DFT results

PBEsol predicts that NiAs-type chromium monoantimonide [P6$_3$/mmc, #194] (AFM stacking of FM (0001) layers) has an a of 4.121 Å, a c lattice constant of 5.222 Å, a D$_{calc}$ of 7.515 g/cm³ and an average nearest-neighbor distance of 2.662 Å. As measured, CrSb (P63/mmc) has a = 4.127, c = 5.481 Å (powder X-ray diffraction) and a density of 7.11 g/cm³.